Simulation summary

* AlInMo2O8 [P-3m1, no. 164]: HSE06+BSE exciton binding energy (lowest direct state) 1.185 eV, lowest dipole-allowed exciton energy 3.140 eV, real part of the complex refractive index at 589 nm with excitonic effects 2.172
* rock-salt BaO [Fm-3m], +1.6% uniaxial strain along [001]: SevenNet-0 (machine-learned potential) atomic volume 22.2 Å3/atom
* silver phosphate (Ag3PO4) [P-3m1, no. 164]: r2SCAN+D3(BJ) wavenumber of the lowest-lying optical phonon at the Brillouin zone centre (negative if imaginary) 21.09 cm-1
* STeTl [P1, no. 1], (001) biaxial strain, ε = +2.25%: WC atomic volume 29.0 Å3/atom
* copper aluminum ditelluride (CuAlTe2) [I-42d, no. 122], biaxially strained by +3% in the (100) plane, cell otherwise fixed: r2SCAN strain energy 17.75 meV per atom, mean in-plane stress σ_∥ (positive = tensile) 3.232 GPa
* FrRb2Ag3P2 [R-3m]: r2SCAN heat of formation -0.40 eV atom⁻¹
* B2BaMgO5 [C2, no. 5], (100) biaxial strain, ε = -0.5%: HSE12s calculated energy gap 6.47 eV
* SiTi3 [I4/mmm, no. 139]: PBEsol average DOS within approximately ±0.2 eV of the Fermi level 0.938 states/eV per atom, mean Fermi speed 2.557 10⁵ m/s, Drude plasma energy ħω_p averaged over directions 3.673 eV, in-plane Drude plasma frequency 3.886 eV, ħω_p,c 3.205 eV, ρ_0λ averaged over transport directions 12.16 10⁻¹⁶ Ω m²
* stannite Ag2CdSe4Sn, (110) biaxial strain, ε = +1.5%: PET-OMat-S (machine-learned potential) strain energy 2.815 meV per atom, mean in-plane stress σ_∥ (positive = tensile) 1.022 GPa
* FeZn [Pm-3m, no. 221]: GW (G₀W₀@PBEsol) calculated energy gap 0.00 eV
* AgAl2Cu [I-4m2, no. 119]: PET-OMat-S (machine-learned potential) atomic volume 15.2 Å3/atom
* Al4As3BSb2 [R3m, no. 160]: PET-OMat-S (machine-learned potential) second-order elastic constant C44 28.52 GPa, Poisson's ratio (Hill) 0.282, calculated Vickers hardness (empirical relation) 4.615 GPa, aggregate compressional wave velocity V_P 5.008 km/s, polycrystalline shear wave velocity 2.758 km/s, Debye temperature from elastic constants 316.1 K
* HfP2Y [R-3m, no. 166]: PBEsol bulk modulus K 121 GPa
* beta-zinc molybdate, (100) biaxial strain, ε = -3%: PET-OMat-S (machine-learned potential) (remark: without LO-TO splitting) highest phonon wavenumber at q = 0 (without LO–TO splitting) 809 cm-1 [measured: unstrained ZnMoO4 (P2/c): highest zone-centre phonon = 878 cm⁻¹ (powder, FT-Raman)]
* N2TaTi [P31m, no. 157]: LDA (VWN) average DOS within approximately ±0.4 eV of the Fermi level 0.422 states/eV per atom
* Hf2Se4TaTe2 [P3m1, no. 156], -1% uniaxial strain parallel to [1-100]: r2SCAN+D3(BJ)-ATM average DOS within approximately ±0.2 eV of the Fermi level 0.348 states/eV per atom, strain energy 0.811 meV per atom, stress along the uniaxial loading direction (positive for tension) -0.989 GPa
* HfTa2Ge2Si4 [C222]: r2SCAN atomic volume 15.4 Å3/atom
* Zr2CP [R-3m]: PBEsol atomic volume 15.3 Å3/atom
* Cd4S3Te [Cm]: LDA (remark: doubtful: the gap is so narrow that the bands may be inverted) electron band mass 0.07 m_0
* GeO4Ti [Cc, no. 9], biaxially strained by +2% in the (100) plane, cell otherwise fixed: SevenNet-0 (machine-learned potential) strain energy 1.868 meV per atom, mean in-plane stress σ_∥ (positive = tensile) 0.773 GPa
* AgC2GaV4 [P-6m2, no. 187]: PET-OMAD-S (machine-learned potential) atomic volume 11.9 Å3/atom
* AlCl6CsPb [P312, no. 149]: PBEsol heat of formation -1.58 eV atom⁻¹
* Ba2SrRuO6 [I4/m], -1.5% biaxial strain in the (001) plane: r2SCAN (remark: not the ground state) atomic volume 15.2 Å3/atom
* AlNbO4 [I41md]: AM05 Debye temperature from elastic constants 698.8 K